First-principles data

1. AlGaPAs (space group Pmc21), at 0.5 GPa: HSE06@PBE theoretical bandgap energy 1.80 eV
2. Pb2SeTe (space group Pmc21, No. 26), +3% equibiaxial strain in (100), other strain components zero: mBJ theoretical bandgap energy 0.94 eV; vs experiment: unstrained PbSe0.5Te0.5 (alloy, Fm-3m): band gap 0.3 eV (300 K, optical gap)
3. HfAsI (space group P3m1, No. 156), -2% (0001) biaxial strain: PBE+D3(BJ) mean atomic volume 26.4 Å^3/atom
4. Cd2NF (space group R-3m, No. 166): GGA-PBEsol mean atomic volume 14.1 Å^3/atom
5. Li-Au-Ga compound Li2AuGa (space group F-43m, No. 216): GGA-PBEsol lowest zone-centre optic mode frequency (negative when imaginary) 134.9 cm-1
6. GaScBN3 (space group P3m1), on the lattice of GaAlBN3: r²SCAN (remark: doubtful) conduction-band effective mass 1.50 mₑ
7. LaBiFe2O6 (space group R3), +2% biaxial strain in the (0001) plane: SevenNet-0 (machine-learned potential) E_strain 8.156 meV atom⁻¹, direction-averaged in-plane stress σip (positive for tension) 5.142 GPa
8. Mg2GeSiO6 (space group R3, No. 146), -2.4% (0001) biaxial strain: r2SCAN+D3(BJ) conduction-band effective mass 0.44 mₑ
9. TaWSe4, sheet, +4.8% uniaxial strain along a shortest lattice vector: r²SCAN theoretical bandgap energy 0.00 eV
10. ZrTaSiGe (space group Pmm2, No. 25): LDA (VWN) theoretical bandgap energy 0.00 eV
11. magnesium cadmium mercury sulfide (Mg2Cd2HgS5) (space group R3m, No. 160): PET-MAD-S 1.6 (machine-learned potential) ΔHf -1.04 eV/atom
12. Na-Ag-Sn compound Na2AgSn (space group P63/mmc, No. 194), +2.25% uniaxial strain parallel to [0001]: PET-MAD-S 1.6 (machine-learned potential) mean atomic volume 26.2 Å^3/atom
13. BaPbNb2O6 (space group P4mm), +1% biaxial strain in the (001) plane: GGA-PBEsol (remark: doubtful) E_strain 2.726 meV atom⁻¹
14. bcc Ti: GGA-PBE DOS within ~0.2 eV of EF 2.317 states/eV per atom, average Fermi velocity 2.932 10⁵ m/s, energy relative to fcc 54.44 meV atom⁻¹
15. tungsten chromium aluminum nitride (W2CrAlN2) (space group P4mm, No. 99), -1.5% equibiaxial strain in (001), other strain components zero: GGA-PBEsol DOS within ~0.2 eV of EF 0.580 states/eV per atom, E_strain 12.57 meV atom⁻¹, direction-averaged in-plane stress σip (positive for tension) -12.54 GPa
16. Sr2RuSnO6 (space group P4/mmm): GGA-PBEsol (remark: doubtful) maximum site-projected spin moment 0.406 μ_B
17. SnSi4C5 (space group P3m1, No. 156): GGA-PBE (remark: doubtful: it includes the strain energy of another functional's geometry) ΔHf 0.06 eV/atom
18. Ta-W-Mo-Al compound Ta2WMoAl12 (space group Pmmm, No. 47), [001], [010] shear strain component = +1.5%: GGA-PBEsol E_strain 1.143 meV atom⁻¹, shearing stress (τ) 1.598 GPa
19. Hf2TiSiO8 (space group I-4m2, No. 119), [110], [001] shear strain component = +1.2%: GGA-PBE theoretical smallest direct gap 3.758 eV
20. cesium indium gold bromide (Cs2InAuBr6) (space group Fm-3m, No. 225): r²SCAN mean atomic volume 33.8 Å^3/atom
21. CdPbTe2 (space group P-4m2): r2SCAN+SOC (remark: doubtful: it includes the strain energy of another functional's geometry) ΔHf -0.34 eV/atom
22. Hg2SSe (space group P-4m2, No. 115), +0.5% uniaxial strain parallel to [001]: GGA-PBEsol mean atomic volume 27.2 Å^3/atom
23. La-Fe-Ni-In compound La2FeNiIn (space group Pbam, No. 55): GGA-PBE mean atomic volume 23.5 Å^3/atom
24. lithium tantalum niobium oxide (Li2TaNbO6) (space group R3, No. 146), pressure: 2 GPa: GGA-PBE mean atomic volume 10.7 Å^3/atom
25. Hf2Ti2CN3 (space group R-3m, No. 166), +4.5% uniaxial strain parallel to [0001]: GGA-PBE theoretical bandgap energy 0.00 eV
26. zirconium cobalt phosphide (ZrCo3P2) (space group P6/mmm, No. 191): PET-OMat-S (machine-learned potential) mean atomic volume 12.5 Å^3/atom
27. barium strontium titanium oxide (BaSrTi2O6) (space group Amm2, No. 38), +1.5% uniaxial strain parallel to [001]: GGA-PBE conduction-band effective mass 0.66 mₑ
28. hafnium sulfide (HfS2), 2D slab, in-plane uniaxial ε = +3%, ⊥ shortest lattice translation: GGA-PBEsol nearest-neighbor distance averaged over all atoms 2.534 Å, vertical height h between the lowest and highest atoms 2.859 Å, shortest Hf–neighbor distance in the first coordination shell 2.534 Å, maximum first-shell bond length around hafnium 2.559 Å, resulting in-plane strain in the transverse direction -0.483 %
29. Sn4S3Se5 (space group Cm): SevenNet-l3i5+D3(BJ) (machine-learned potential) mean atomic volume 24.9 Å^3/atom
30. strontium zinc germanide (SrZn2Ge2) (space group I4/mmm, No. 139), +2% uniaxial strain parallel to [100]: GGA-PBE DOS within ~0.2 eV of EF 0.223 states/eV per atom
31. Ta3VO10 (space group Pm), +3.6% biaxial strain in the (001) plane, other dimensions held: LDA theoretical bandgap energy 1.38 eV
32. LiAc4HgGe2 (space group R-3m): SCAN DOS within ~0.2 eV of EF 0.853 states/eV per atom